Computed values

According to DFT (PBE), SnSiO4 (space group F-43m) has a ν (Hill average) of 0.386, a longitudinal acoustic velocity (polycrystalline average) of 7.111 km/s, a transverse sound velocity vt of the polycrystalline aggregate of 3.062 km/s and a θD from elastic constants of 363.9 K.
According to r2SCAN+rVV10, α-germanium (under 1.5 GPa) has a ν (Hill average) of 0.222, a longitudinal acoustic velocity (polycrystalline average) of 5.388 km/s, a transverse sound velocity vt of the polycrystalline aggregate of 3.222 km/s and a θD from elastic constants of 376.9 K. As measured, Ge (Fd-3m) at ambient pressure has a Poisson's ratio of 0.28, a longitudinal speed of sound of 5.18 km/s (293 K) and a Debye temperature of 366 K (calorimetric, low-temperature limit). As measured, Ge (cubic, Fd-3m) at ambient pressure has a transverse speed of sound of 3.207 km/s (0 K).
According to DFT (PBEsol), cubic perovskite lead titanate has a ν (Hill average) of 0.278, a longitudinal acoustic velocity (polycrystalline average) of 6.209 km/s, a transverse sound velocity vt of the polycrystalline aggregate of 3.441 km/s and a θD from elastic constants of 497.6 K. Experimentally, PbTiO3 (tetragonal perovskite, P4mm) has a Poisson's ratio of 0.2. Experimentally, PbTiO3 (P4mm) has a Debye temperature of 337 K (polycrystal, calorimetric, specific heat).
At the rev-vdW-DF2 level, zincblende cadmium telluride (space group F-43m) shows a ν (Hill average) of 0.353, a longitudinal acoustic velocity (polycrystalline average) of 3.103 km/s, a transverse sound velocity vt of the polycrystalline aggregate of 1.478 km/s and a θD from elastic constants of 149.6 K. Experimentally, CdTe (F-43m) has a Poisson's ratio of 0.4, a longitudinal speed of sound of 3.4 km/s (zincblende, 300 K), a transverse speed of sound of 1.7 km/s (zincblende, 300 K) and a Debye temperature of 160 K (calorimetric, limit T to 0 K).